CsC6HO4Cl2·2H2O (P21/c): theory against experiment

### Volume
| source | value | notes |
|---|---|---|
| r2SCAN+rVV10 | 12.27 Å³/atom | calculated |
| measured | 13.11 Å³/atom | 293 K, diffraction |